Computed values

Task: estimate the PBE result for a neutral Ti-on-Mo antisite in TiMoC2 in R-3m (28-atom cell).
Answer: electronic density of states near the Fermi level (within about 0.4 eV) 0.363 states/eV per atom

Task: estimate the PBE result for a two-dimensional structure of Mo₂TeS₃.
Answer: ionisation energy 5.40 eV

Task: estimate the PBE result for Ta₃NbTi₂C₆ in Pm.
Answer: electronic density of states near the Fermi level (within about 0.4 eV) 0.321 states/eV per atom

Q: What does LDA (VWN) give for CaSiGe in R3m?
A: The electronic density of states near the Fermi level (within about 0.4 eV) is 0.257 states/eV per atom.

Task: estimate the PBE+D4 result for C substituting for N in Ba3NBi in Pm-3m (25% C).
Answer: cell spin magnetic moment 0.926 Bohr magnetons

Q: What does r²SCAN give for Sn₄C₃Ge in R3m?
A: The unit-cell parameter a is 3.723 angstrom and the lattice parameter c is 37.56 angstrom.

Task: estimate the PBEsol result for a neutral O-site vacancy (V(O)) (next to 6 Ce) in Ce₂LaO₃ in P3̄m1 (24-atom cell) (remark: doubtful).
Answer: electronic density of states near the Fermi level (within about 0.4 eV) 1.460 states/eV per atom

Task: estimate the HSE06@PBE result for the zinc-blende ZnS(110) surface in F4̄3m (9.5 Å film).
Answer: ionisation energy 6.84 eV
Experimentally, the (110) surface of ZnS (F-43m) has an ionisation energy of 7.5 eV ((110) face, photoemission).

Q: What does PBEsol give for a neutral Ru interstitial in YRu2Si2 in I4/mmm (25-atom cell, from the pure elements)?
A: The energy of formation is 2.86 eV.

Q: What does PBEsol give for the Zn₃S₂Se(112̄0) surface in P3m1 (7.7 Å film)?
A: The conduction band minimum below the vacuum level is 3.66 eV.

Task: estimate the PET-MAD-S 1.6 (machine-learned potential) result for a neutral S-site vacancy (V(S)) in SnS₂ (tin disulfide) in I4̄2d (30-atom cell, Sn-rich) (remark: doubtful: it relaxed to a cell whose proportions differ from the given one's by over 8%).
Answer: energy of formation 0.54 eV

Q: What does PBE give for MnZn in Pm3̄m (remark: doubtful: it includes the strain energy of another functional's geometry)?
A: The heat of formation is 0.05 eV/atom.

Task: estimate the r²SCAN result for the (110) surface of rock-salt NbC in Fm-3m (9.4 Å film).
Answer: electronic density of states near the Fermi level (within about 0.2 eV) 0.375 states/eV per atom

Q: What does vdW-DF-C09 give for the pyrite-type palladium diantimonide(001) surface (6.5 Å film) (remark: doubtful)?
A: The WF is 4.58 eV.

Task: estimate the PBEsol result for a neutral Y-site vacancy (V(Y)) (site 2 of 2) in Y₂TaNbO₈ in C2 (24-atom cell, from the pure elements).
Answer: energy of formation 15.12 eV

Q: What does r²SCAN give for wurtzite cadmium sulfide (remark: doubtful: it includes the strain energy of another functional's geometry)?
A: The heat of formation is -0.82 eV/atom.
In experiments on it, the formation enthalpy is -161.9 kJ/mol (hexagonal).